Simulation summary

When a substitutional Li impurity at the Cd site in CdCu2S2Se2Si (space group C2, no. 5) (optimal growth conditions for forming the defect) is calculated with r2SCAN with HSE06 band edges, the formation energy (charge 0, Fermi level at VBM) is 0.78 eV and the formation energy (charge -1, Fermi level at VBM) is 0.87 eV.

When a substitutional Cl impurity at the S site paired with a H interstitial in molybdenite (MoS2) (space group P63/mmc, no. 194) is calculated with DFT-r2SCAN, the complex binding energy for Cl_S^+ + H_i^+ -> (Cl_S–H_i)^2+ (energy cost of separating the pair) is -0.19 eV, the complex binding energy for Cl_S^0 + H_i^0 -> (Cl_S–H_i)^0 (energy cost of separating the pair) is 0.48 eV and the complex binding energy for Cl_S^0 + H_i^- -> (Cl_S–H_i)^- (energy cost of separating the pair) is 0.44 eV.

When a substitutional N impurity at the O site in Ag2FO3P (space group C2/c, no. 15) (Wyckoff position 8f (0.18, 0.34, 0.32), at the chemical potential limit most favorable to the defect) is calculated with r2SCAN with HSE06 band edges (remark: further charges may be stable), the defect formation enthalpy with the Fermi energy at midgap is 3.80 eV.

When a substitutional Te impurity at the As site paired with a vacancy on the As sublattice in B3 AlAs is calculated with DFT-HSE06 (remark: Te_As–v_As can rearrange into a lower defect), the (2+/0) charge transition level above the VBM is 0.92 eV and the (2+/0) charge transition level below the CBM is 1.17 eV.

When a (102) slab of silver copper aluminum selenide AgCuAl2Se4 (space group I-42m, no. 121) (outermost layer Se, subsurface AgCuAl2Se2) is calculated with DFT-r2SCAN, the E_surf is 0.40 J/m2.

When the magnesium zirconium nitride MgZrN2 (space group R-3m, no. 166) is calculated with r2SCAN with HSE06 band edges, the p-type pinning level above the valence band edge is 1.40 eV and the n-type pinning energy below the conduction band minimum is -0.15 eV.

When C2SiTi3 MAX phase is calculated with DFT-r2SCAN, the cell volume per atom is 12.0 Å³/atom. As measured, it has a volume of 11.96 Å³/atom (diffraction).

When a (100) slab of L10 AuCu (space group P4/mmm, no. 123) (outermost layer half a plane of Au, subsurface Cu) is calculated with DFT-r2SCAN, the work function Φ is 4.86 eV.

We ran DFT-r2SCAN on Cu in dilute solid solution in intermetallic ThPtGa (space group P-62m, no. 189) (remark: it replaces Ga; with a chemical potential of -0.79 eV for the replaced atom) and found that its E_sol relative to the pure solute element is 0.20 eV.

We ran DFT-HSE06 on P hopping between interstitial positions in cadmium telluride CdTe (zinc-blende, -1 charge state) (remark: In r2SCAN, at the highest saddle, a mostly filled level lies 0.28 eV above the host's conduction edge, so with that method's gap the defect may not hold this charge there; this method missed its lab check) and found that its energy barrier for migration in three dimensions is 0.58 eV.

When a dilute Te solute in RuB2 (space group Pmmn) is calculated with DFT-r2SCAN (remark: it replaces B), the enthalpy of dissolution per solute atom at saturation is 7.22 eV and the change in volume on solute incorporation is 18.6 Å³ per solute atom.

We ran r2SCAN+rVV10 on a (201) slab of Bi4S5Se (space group C2/m, no. 12) (outermost layer half a plane of Se, subsurface S, from the bulk band edges) and found that its IP is 5.76 eV.